We ran PBE+D3(BJ) on WMoS2Se2 (space group P-6m2) (+0.5% biaxial strain in the (0001) plane) (remark: doubtful) and found that its one-third of the trace of the high-frequency dielectric tensor is 13.09.
When CsRbSn2Br6 (space group P4/mmm) (+3% biaxial strain in the (100) plane) is calculated with PBE, the atomic volume is 43.1 Å3/atom.
When Zn3CdO4 (space group P3m1) is calculated with PBEsol (remark: doubtful: the gap is so narrow that the bands may be crossed or inverted), the calculated direct gap Eg,dir is 0.098 eV. Measurements on Zn3CdO4 (alloy, P63mc) find a band gap of 2.46 eV (film, near-band-edge luminescence).
When CrHfN2 (space group P-6m2) is calculated with SevenNet-l3i5 (machine-learned potential), the lowest zone-centre optic mode frequency (negative when imaginary) is -101.3 cm⁻¹.
When CdZnSi2O6 (space group Cm) (-0.75% biaxial strain in the (010) plane) is calculated with PET-OMat-S (machine-learned potential), the atomic volume is 9.8 Å3/atom.
When InMn2LiTe4 (space group I-42m) is calculated with PBE, the reciprocal of the direction-averaged inverse hole effective mass is 1.306 mₑ and the maximum local spin moment is 4.008 μ_B.
We ran PBEsol on L12 NbRu3 (space group Pm-3m) (-2.4% biaxial strain in the (001) plane) and found that its atomic volume is 14.0 Å3/atom.
We ran SevenNet-0 (machine-learned potential) on BiAgO2 (space group R-3m) (remark: without LO-TO splitting) and found that its ω_max(Γ) is 464 cm⁻¹.
We ran RPBE on Zn3MgS4 (space group Pm) and found that its atomic volume is 22.1 Å3/atom.
When w-aluminum nitride is calculated with PBE, the calculated direct gap Eg,dir is 3.996 eV. When it is measured, the band gap is 6.28 eV (wurtzite, 300 K).
When CdAlInTe4 (space group I-4) is calculated with PBEsol (remark: doubtful), the CBM effective mass is 0.13 mₑ.
We ran PBEsol on a 2D sheet of Ge2SSe (+2% uniaxial strain along a shortest lattice vector) and found that its calculated direct gap Eg,dir is 1.026 eV.